First-principles data

[r2SCAN meta-GGA] MgN6Zr4 [C2/m]: volume = 12.8 Å³ per atom
[r2SCAN meta-GGA] B2BeCN4 [Pmn21]: volume = 6.0 Å³ per atom
[PBE0] Mg3Nb2O8 [P2/c]: volume = 11.4 Å³ per atom
[r²SCAN+D4] α-germanium selenide: volume = 23.9 Å³ per atom [experimental value: volume = 22.91 Å³/atom (diffraction)]
[r2SCAN meta-GGA] Na4NbO4 [I4/mmm]: volume = 11.3 Å³ per atom
[r²SCANh] cubic gallium phosphide: volume = 20.2 Å³ per atom [experimental value: volume = 20.24 Å³/atom (diffraction)]
[r2SCAN meta-GGA] Al2Ca3Sb4 [C2/c]: volume = 29.8 Å³ per atom
[optB86b-vdW] RbS2SnTeTl [Pnma]: volume = 33.0 Å³ per atom
[HSE06 hybrid DFT] Au3GdO6 [P-3]: volume = 13.7 Å³ per atom
[r2SCAN meta-GGA] 15R-ZnS [R3m]: volume = 19.6 Å³ per atom [experimental value: volume = 19.85 Å³/atom (15-layer polytype, diffraction)]
[r2SCAN meta-GGA] GaAl4 [R-3m]: volume = 16.2 Å³ per atom
[r²SCAN+rVV10] KTl15Bi4 [P4/mmm]: volume = 30.4 Å³ per atom
[r2SCAN meta-GGA] Ta9W [P4/m]: volume = 17.8 Å³ per atom
[r²SCAN+rVV10] BaK4O12U3 [Fmm2]: volume = 18.3 Å³ per atom [experimental value: BaK4O12U3 (Im-3m): volume = 16.59 Å³/atom (diffraction)]
[r2SCAN meta-GGA] fluorite-type nickel disilicide: volume = 13.0 Å³ per atom [experimental value: volume = 13.17 Å³/atom (diffraction)]
[rev-vdW-DF2] AsBi2S2 [C2/m]: volume = 25.8 Å³ per atom
[r2SCAN meta-GGA] KNbS2 [P21/m]: volume = 20.6 Å³ per atom [experimental value: KNbS2 (P63/mmc): volume = 19.65 Å³/atom (diffraction)]
[r2SCAN meta-GGA] C2LuMo [P63/mmc]: volume = 11.9 Å³ per atom
[r2SCAN meta-GGA] CuNi3O6 [Cmmm]: volume = 9.1 Å³ per atom
[r2SCAN meta-GGA] BaMo4N5 [P4/mmm]: volume = 13.4 Å³ per atom
[r²SCAN+U] Cu3O4Ti [C2/m]: volume = 11.9 Å³ per atom
[r²SCAN+rVV10] CdHgP4 [Pc]: volume = 22.9 Å³ per atom
[r2SCAN meta-GGA] AgS3U [C2/m]: volume = 24.8 Å³ per atom
[r²SCAN+U] vanadium oxyhydroxide [Pc]: volume = 8.3 Å³ per atom